PET-OMat-S (machine-learned potential) gives tetragonal ZnIr2V in P4/mmm (remark: without LO-TO splitting) a highest optical phonon frequency at Γ of 270 cm-1.
PET-OMat-S+D3(BJ) (machine-learned potential) predicts that orthorhombic ordered InP0.25As0.25Sb0.5 in Pmm2 (biaxially strained by -0.5% in the (001) plane) (remark: without LO-TO splitting) has a highest optical phonon frequency at Γ of 279 cm-1.
HSE06 hybrid DFT gives orthorhombic AuSr2 in Pnnm (biaxially strained by +2.4% in the (010) plane) (remark: without LO-TO splitting) a highest optical phonon frequency at Γ of 124 cm-1.
PET-OMAD-S+D3(BJ) (machine-learned potential) predicts that tetragonal HfCl4 in I-42m (remark: without LO-TO splitting) has a highest optical phonon frequency at Γ of 383 cm-1.
HSE06 hybrid DFT gives rhombohedral Sc2SbS in R-3m (remark: without LO-TO splitting) a highest optical phonon frequency at Γ of 295 cm-1.
r2SCAN meta-GGA gives trigonal Al5InSb6 in P3m1 (lattice fixed to that of InGa5Sb6) (remark: without LO-TO splitting) a highest optical phonon frequency at Γ of 334 cm-1.
r2SCAN meta-GGA gives gray tin (Sn) (biaxially strained by +1% in the (110) plane) (remark: without LO-TO splitting) a highest optical phonon frequency at Γ of 186 cm-1. Experiment gives Sn (alpha (diamond cubic), Fd-3m) a highest zone-centre phonon of 196.7 cm⁻¹ (film, 300 K, Raman mapping).
r2SCAN+D3(BJ)-ATM gives LuCuO2 in P63/mmc (-1.5% biaxial strain in the (10-10) plane) (remark: without LO-TO splitting) a highest optical phonon frequency at Γ of 779 cm-1.
GFN1-xTB (tight binding) gives triclinic HgCu2BrCl2I in P1 (+1.6% equibiaxial strain in (001), other strain components zero) (remark: without LO-TO splitting) a highest optical phonon frequency at Γ of 240 cm-1.
r2SCAN meta-GGA gives Zn2Al3InO8 in R-3m (remark: without LO-TO splitting) a highest optical phonon frequency at Γ of 716 cm-1.
DFT (PBEsol) predicts that cubic TiNH in F-43m (shear strain of +3% between the [001] and [110] directions) (remark: without LO-TO splitting) has a highest optical phonon frequency at Γ of 1210 cm-1.
PET-OMat-S (machine-learned potential) predicts that cubic Fe5Hf in F-43m (uniaxial strain ∥ [110]: +1.2%) (remark: without LO-TO splitting) has a highest optical phonon frequency at Γ of 385 cm-1.
r2SCAN meta-GGA predicts that monoclinic ordered GeS0.5Se0.25Te0.25 in Cm (at 2 GPa) (remark: without LO-TO splitting) has a highest optical phonon frequency at Γ of 275 cm-1.
DFT (PBEsol) gives rhombohedral ZrRb2Cl6 in R-3 (remark: without LO-TO splitting) a highest optical phonon frequency at Γ of 324 cm-1.
DFT (PBEsol) gives MgPd3Pt2 in P-3m1 (on the lattice of MgPd3Ag2) (remark: without LO-TO splitting) a highest optical phonon frequency at Γ of 260 cm-1.
r2SCAN+D3(BJ) gives trigonal Sn2HfS5Se in P3m1 (remark: without LO-TO splitting) a highest optical phonon frequency at Γ of 361 cm-1.
rVV10 gives Pt3SSe2Te3 in P3m1 (+2% uniaxial strain along [1-100]) (remark: without LO-TO splitting) a highest optical phonon frequency at Γ of 252 cm-1.
DFT (PBEsol) predicts that trigonal ZrCu2P2 in P-3m1 (remark: without LO-TO splitting) has a highest optical phonon frequency at Γ of 350 cm-1.
PET-OMAD-S+D3(BJ) (machine-learned potential) predicts that alpha-HgS (+3% equibiaxial strain in (0001), other strain components zero) (remark: without LO-TO splitting) has a highest optical phonon frequency at Γ of 329 cm-1. When unstrained HgS (cinnabar, P3121) is measured, the highest zone-centre phonon is 347.6 cm⁻¹ (powder, Raman spectroscopy).
SevenNet-0+D3(BJ) (machine-learned potential) predicts that NaCdI3 in C2/m (remark: without LO-TO splitting) has a highest optical phonon frequency at Γ of 150 cm-1.
SevenNet-l3i5 (machine-learned potential) gives monoclinic GaCaH5 in P21 (biaxially strained by +3% in the (001) plane) (remark: without LO-TO splitting) a highest optical phonon frequency at Γ of 1943 cm-1.
DFT (PBEsol) predicts that tetragonal ordered KMg0.5Cd0.5As in P-4m2 (remark: without LO-TO splitting) has a highest optical phonon frequency at Γ of 264 cm-1.
DFT (PBEsol) gives cubic Ti3Ge in Pm-3m (remark: without LO-TO splitting) a highest optical phonon frequency at Γ of 245 cm-1.
DFT (PBEsol) predicts that tetragonal Ir2Zr2La in I4/mmm (at 1 GPa) (remark: without LO-TO splitting) has a highest optical phonon frequency at Γ of 233 cm-1.
SevenNet-0 (machine-learned potential) gives CaSiSeO6 in P312 (on the lattice of CaGeSeO6) (remark: without LO-TO splitting) a highest optical phonon frequency at Γ of 736 cm-1.
DFT (PBEsol) gives tetragonal ordered Ga2Sb0.5P0.5Bi in I-4 (remark: without LO-TO splitting) a highest optical phonon frequency at Γ of 327 cm-1.
SevenNet-l3i5 (machine-learned potential) predicts that rhombohedral In2LaRbCl6 in R3 (remark: without LO-TO splitting) has a highest optical phonon frequency at Γ of 242 cm-1.
DFT (PBEsol) predicts that rhombohedral LiK2As in R3m (remark: without LO-TO splitting) has a highest optical phonon frequency at Γ of 278 cm-1.
r2SCAN meta-GGA predicts that trigonal ordered LiBa0.5Ca0.5As in P-3m1 (remark: without LO-TO splitting) has a highest optical phonon frequency at Γ of 389 cm-1.
r2SCAN meta-GGA predicts that Rb2SnCl6 in R-3 (remark: without LO-TO splitting) has a highest optical phonon frequency at Γ of 308 cm-1. Experiment gives Rb2SnCl6 (Fm-3m) a highest zone-centre phonon of 318.2 cm⁻¹ (single crystal, 295 K, Raman).
DFT (PBEsol) gives hexagonal ZnNiBa in P-6m2 (remark: without LO-TO splitting) a highest optical phonon frequency at Γ of 186 cm-1.
DFT (PBEsol) predicts that LaCuZnGa2 in I-4m2 (remark: without LO-TO splitting) has a highest optical phonon frequency at Γ of 215 cm-1.